{"formula": "CdZn2S3", "sg": "P31m", "case": "(10-10) facet, t_film = 17.5 Å", "xc": "SG4", "remark": "doubtful: it includes the strain energy of another functional's geometry", "surface energy per unit area [J/m²]": 0.35}
{"formula": "SrAl2As2", "sg": "P63/mmc", "xc": "vdW-DF2", "remark": "doubtful: it includes the strain energy of another functional's geometry", "E_f [eV atom⁻¹]": -0.80}
{"formula": "Ga5NP3As", "sg": "R3m", "case": "(11-20) facet, t_film = 3.8 Å", "xc": "LDA", "EA [eV]": 3.75}
{"formula": "L12 Fe3Ga", "case": "substitutional mercury impurity at the gallium site (Hg_Ga), 12.5% Hg substitution", "xc": "r2SCAN", "a-axis length [Å]": 3.665, "average of the 12 shortest interatomic distances from the doping site [Å]": 2.657, "per-atom volume change ΔV/V_0 [%]": 2.025}
{"formula": "BaSnS3", "sg": "C2/m", "xc": "r2SCAN", "remark": "doubtful", "effective mass of electrons [m_e]": 0.40}
{"formula": "Sc3HfAl8", "sg": "Cm", "case": "neutral scandium vacancy defect (Vac_Sc) (next to 12 Al, 1 Hf and 3 Sc), 36-atom supercell, elemental reference states", "xc": "PET-OMAD-S (machine-learned potential)", "defect formation energy [eV]": 2.65}
{"formula": "delta′-NbN", "sg": "P63/mmc", "case": "B substituting for N, 1 in 18", "xc": "optB88-vdW", "remark": "doubtful: it includes the strain energy of another functional's geometry", "substitution energy E_sub [eV]": 1.85}
{"formula": "LaIr2Al2", "sg": "P4/nmm", "xc": "PET-OMat-S (machine-learned potential)", "Hill-averaged shear modulus G_H [GPa]": 34.84, "Young's modulus E in the Hill approximation [GPa]": 95.73, "C11 [GPa]": 179.8, "C12 [GPa]": 92.84, "C13 [GPa]": 103.0, "C33 [GPa]": 181.2}
{"formula": "Cs2SnCl6", "sg": "P-3m1", "case": "neutral Cl vacancy, 27-atom cell", "xc": "r2SCAN+D3(BJ)", "total spin magnetic moment of the cell [μ_B]": 1, "highest spin moment of any atom [μ_B]": 0.242}
{"formula": "WPt4", "sg": "I4/m", "xc": "PET-MAD-S 1.6 (machine-learned potential)", "volume per atom [A^3/atom]": 15.2}
{"formula": "CoTeI", "sg": "P21/m", "xc": "SCAN", "theoretical minimum vertical band gap [eV]": 0.888}
{"formula": "Sr2SnO4", "sg": "P42/ncm", "case": "substitutional selenium impurity at the tin site (Se_Sn), 1 out of 4", "xc": "HSE06", "theoretical widest DOS gap near the Fermi level E_F [eV]": 2.573, "theoretical gap between the highest occupied and lowest unoccupied levels [eV]": 2.573, "measured": "undoped Sr2SnO4 (Cmce): optical gap 4.6 eV (roughly, at an unstated temperature, by optical absorption)"}